Simulation summary

PBEsol run on Sc2CoIn intermetallic (P4/mmm), (110) facet, 8.9 Å slab finished: magnetic moment = 0.01 μB/atom
PBEsol run on Ag9ZnIn2 intermetallic (P4/mmm), Sn-on-In substitution (Sn_In), 1-in-4 replacement finished: density of states within about 0.4 eV of the Fermi level = 0.276 states/eV per atom
PBEsol run on ScTa2Al4 (I4/mmm), Hf substituting for Ta, 1 in 8 finished: density of states within about 0.4 eV of the Fermi level = 0.512 states/eV per atom
HSE03 run on vanadium platinum nitride V3PtN (C2/m), (100) facet, 17.6 Å slab finished: density of states within about 0.2 eV of the Fermi level = 0.618 states/eV per atom
r2SCAN run on LaZnAsN (R3m), (11-20) facet, 4.0 Å slab finished: density of states within about 0.2 eV of the Fermi level = 0.960 states/eV per atom
r2SCAN run on Ta2Mo3 intermetallic (P4/mmm), (001) facet, 8.0 Å slab finished: surface energy = 3.89 J/m2
PBEsol run on molybdenum ruthenium nickel silicide Mo2RuNiSi2 (R3m), neutral missing Ru atom (V_Ru), 24-atom supercell finished: density of states within about 0.4 eV of the Fermi level = 0.766 states/eV per atom, net spin moment of the cell = 0.000 μB, largest spin moment on one atom = 0.000 μB
r2SCAN run on GaAl2BAs4 (R3m), Sn-on-Ga substitution (Sn_Ga), 1-in-4 replacement finished: lattice constant a = 3.903 Å, lattice constant c = 38.13 Å, mean distance from the doped site to its 4 nearest neighbours = 2.566 Å, change in volume per atom = 1.683 %
r²SCAN+D3(BJ) run on sodium bismuth oxide Na3BiO4 (P2/c), (010) facet, 13.4 Å slab finished: calculated band gap = 1.45 eV [measured: bulk Na3BiO4 (monoclinic, P2/c): band gap 2.61 eV (powder)]
SevenNet-0 (machine-learned potential) run on Mg3ZnSe3Te (Pmm2) finished: volume = 27.7 Å³/atom
MACE-MPA-0 (machine-learned potential) run on CuBi2S4 (C2/m) finished: volume = 23.2 Å³/atom
PBEsol+DMFT run on iron rhodium silicide FeRh4Si2 (R-3m), (0001) facet, 6.6 Å slab finished: largest lasting moment of a d shell in the paramagnet = 2.821 μB, largest instantaneous moment of a d shell = 2.992 μB